DFT results

According to HSE06@PBE, lithium niobate (C2/m, no. 12) has a calculated band gap Eg of 5.60 eV. In experiments on LiNbO3 (R3c), the optical gap is 3.8 eV (single crystal, onset of fundamental absorption, approximate).
At the r2SCAN+rVV10 level, SnGeSSe (Pm, no. 6) ((001) in-plane biaxial strain of +1.5%) shows a calculated band gap Eg of 1.06 eV.
According to HSE06@PBE, disilicon dinitride oxide (Cmc21, no. 36) ((010) in-plane biaxial strain of +2.4%) has a calculated band gap Eg of 6.06 eV.
According to PBE0@PBE, Mg2ZnO3 (C2/m) has a calculated band gap Eg of 5.35 eV.
According to TPSS, t-hafnium oxide has a calculated band gap Eg of 4.79 eV. As measured, HfO2 (phase not stated) has a band gap of 5.5 eV (approximate).
According to DFT (LDA), AlBP2 (P-6m2) has a calculated band gap Eg of 0.00 eV.
At the PBE+D3(BJ) level, WSSe (P-6m2) shows a calculated band gap Eg of 0.85 eV. Experiment gives WSSe (P3m1) an optical gap of 1.84 eV (film, 1 layer, photoluminescence band centre).
According to r2SCAN+rVV10, In2B4As3P3 (Amm2, no. 38) has a calculated band gap Eg of 0.00 eV.